Calculated properties

Formula & Symmetry & Case & Theory & Result & experiment \\
\hline
K2PdSe10 & Pbam & - & revTPSS & a 8.414 Å; b lattice parameter 16.601 Å; lattice parameter c 11.203 Å & - \\
spessartine (Mn$_{3}$Al$_{2}$Si$_{3}$O$_{12}$) & - & - & r²SCAN+rVV10 & mean atomic volume 9.7 Å3/atom & volume = 9.79 Å³/atom (261 K, diffraction) \\
Sr5Nb4O15 & P-3c1 & - & r²SCANh & mean atomic volume 13.2 Å3/atom & volume = 13.30 Å³/atom (293 K, diffraction) \\
BaY$_{2}$ZnO$_{5}$ (barium yttrium zinc oxide) & Pnma, no. 62 & - & r²SCANh & enthalpy of formation -3.18 eV/atom & - \\
Li$_{2}$PbGeS$_{4}$ & I$\bar{4}$2m, no. 121 & at the r2SCAN geometry & DD-RSH-CAM with spin-orbit coupling & calculated band gap 2.50 eV & band gap = 2.41 eV \\
γ-nickel orthosilicate & - & - & rev-vdW-DF2 & a 8.079 Å & a = 8.044 Å (spinel, single crystal, single-crystal X-ray diffraction) \\
B2 ScAg & Pm-3m & - & r²SCAN+D4 & a 3.403 Å & a = 3.412 Å (diffraction) \\
wurtzite zinc sulfide & P6$_{3}$mc, no. 186 & - & DFT (PBE) & enthalpy of formation -0.81 eV/atom & ZnS (phase not stated): formation enthalpy = -206 kJ/mol (298 K) \\
rock-salt BaO & Fm-3m & - & LAK & a 5.604 Å & a = 5.52 Å (powder, X-ray diffraction) \\
RbSb & P212121 & - & optB88-vdW & enthalpy of formation -0.51 eV/atom & formation enthalpy = -100 kJ/mol (298.15 K, National Bureau of Standards selected value) \\
bismuth niobate & Pnna, no. 52 & - & BLYP & ε$_{inf}$ 5.66 & - \\
C12A7 & I$\bar{4}$, no. 82 & - & r2SCAN meta-GGA & a 12.003 Å; lattice parameter c 11.904 Å & - \\